DFT results

| compound | symmetry | method | largest atomic moment [μB] | magnetisation [T] | size of the spin polarisation at Fermi level [%] | lead of parallel spins over the best other order [meV per magnetic atom] | expt. |
|---|---|---|---|---|---|---|---|
| LaHfFe2 | Pmmn, orthorhombic | DFT-r2SCAN | 2.40 | 0.00 | 0.00 | -28 | - |
| CoNi | P-3m1, trigonal | DFT-r2SCAN | 1.96 | 1.40 | 72 | 16 | CoNi (alloy, Fm-3m): ordered moment = 1.8 μB (for Co, neutron diffuse scattering); CoNi (Fm-3m): saturation moment per atom = 1.2 μB (extrapolated to 0 K and infinite field, magnetic induction) |